{"compound": "wurtzite CdS", "system": "uniaxially strained by +1.5% along [1-100]", "method": "r2SCAN meta-GGA", "mean atomic volume [Å3/atom]": 25.6, "lab value": "unstrained CdS (P63mc): volume 25.12 Å³/atom (diffraction)"}